Calculated properties

## orthorhombic tantalum beryllium boride (TaBeB2) (Pnma)
r2SCAN meta-GGA results
average volume per atom: 8.9 Å³ per atom

## orthorhombic Li3Cr2SiF12 (Fddd)
r²SCAN+U results
average volume per atom: 11.3 Å³ per atom

## rhombohedral LiCAF (R3)
HSE06 hybrid DFT results
average volume per atom: 12.4 Å³ per atom
observed: LiCaAlF6 (P-31c): volume 11.63 Å³/atom (diffraction)

## orthorhombic rubidium radium niobium oxide (RbRa2Nb3O10) (Cmc21)
HSE06 hybrid DFT results
average volume per atom: 15.6 Å³ per atom